HfZr$_{3}$Si$_{2}$C$_{6}$ in P3m1, #156 by HSE06 => theoretical E$_{g}$ (direct) 1.491 eV
AgHF$_{2}$ in P6$_{3}$/mmc, #194 by HSE06 => theoretical E$_{g}$ (direct) 3.727 eV, direction-averaged hole mass m$_{h}$ (harmonic mean) 5.152 m₀
SrCaTi$_{4}$O$_{8}$ in Amm2, #38 by HSE06 (remark: doubtful) => theoretical E$_{g}$ (direct) 0.745 eV
columbite-type SnO$_{2}$, under uniaxial strain of -2.4% in the [001] direction by vdW-DF-C09 => theoretical E$_{g}$ (direct) 1.238 eV; vs experiment: SnO2 (Pbcn): band gap = 3.74 eV (film, optical transmission)
BiNbO$_{4}$ in Cmc2$_{1}$, #36, +1.5% (001) biaxial strain by HSE06 => theoretical E$_{g}$ (direct) 3.981 eV, strain-induced change in total energy 4.463 meV per atom, average in-plane stress (tensile positive) 3.811 GPa; vs experiment: BiNbO4 (P-1): optical gap = 3.36 eV (at an unstated temperature, by diffuse reflectance, on a polycrystal)
LuInOSe$_{2}$ in Aem2, #39, in the unit cell of LaInOSe$_{2}$ by TM => theoretical E$_{g}$ (direct) 1.001 eV
ordered Mg$_{0.5}$Zn$_{0.5}$O in R$\bar{3}$m, #166 by GW (G₀W₀@PBE) => theoretical E$_{g}$ (direct) 4.935 eV; vs experiment: Mg0.5Zn0.5O (alloy, P63mc): band gap = 4.5 eV (film)
SnPtO$_{4}$ in Cmmm, #65, -1.5% (100) biaxial strain by HSEsol => theoretical E$_{g}$ (direct) 1.638 eV, strain-induced change in total energy 10.77 meV per atom, average in-plane stress (tensile positive) -10.71 GPa